Computed values

At the PET-OMat-S (machine-learned potential) level, a two-dimensional crystal of GaBCO (remark: without LO-TO splitting) shows an ω_max(Γ) of 929 cm-1.
At the GGA-PBE level, LuNi2Ge2 (#139) shows a volume of 15.9 Å3/atom.
According to GGA-PBEsol, OsZr (#221) has a volume of 17.0 Å3/atom. Experiment gives it a volume of 17.37 Å³/atom (diffraction).
According to GGA-PBEsol, cubic spinel CuCr2O4 has a lattice parameter a of 8.243 angstrom, a theoretical density of 5.492 g/cm³ and a ⟨d_NN⟩ of 1.959 angstrom. In experiments on it, a = 8.35 Å (spinel). In experiments on CuCr2O4 (phase not stated), the density is 5.4 g/cm³ (tetragonal crystals).
According to GGA-PBE, AgTe (#216) has a theoretical density of 6.167 g/cm³, a ⟨d_NN⟩ of 2.741 angstrom, a lattice parameter a of 6.330 angstrom and a shortest Ag nearest-neighbor distance of 2.741 angstrom. In the lab, AgTe (empressite, Pnma) shows a density of 7.51 g/cm³ (298 K).
According to HSE, HfNiGe (#216) (-1% biaxial strain in the (001) plane) has a calculated E_g (direct) of 1.614 eV.
According to GGA-PBEsol, RhCo (#166) (remark: doubtful: it includes the strain energy of another functional's geometry) has an enthalpy of formation of 0.10 eV/atom.
According to GGA-PBE, YSc4Al2N7 (#107) has a lattice parameter a of 3.197 angstrom, a c of 31.17 angstrom, a theoretical density of 4.386 g/cm³ and a ⟨d_NN⟩ of 2.110 angstrom.
At the MACE-MPA-0 (machine-learned potential) level, Al4PN3 (#8) shows a bulk modulus B of 147 GPa.
At the GGA-PBE level, CdZnSSe (P3m1) shows a bulk modulus B of 52 GPa.
At the GGA-PBE level, Ti3Sn (#221) shows a volume of 18.2 Å3/atom.
According to r²SCAN, Cs4Si3S3 (#42) has a theoretical density of 3.301 g/cm³, a ⟨d_NN⟩ of 2.761 angstrom, a lattice parameter a of 8.566 angstrom, a b-axis lattice constant of 10.57 angstrom, a c of 15.83 angstrom and an average distance from the S site to the atoms in its nearest-neighbour shell of 2.270 angstrom.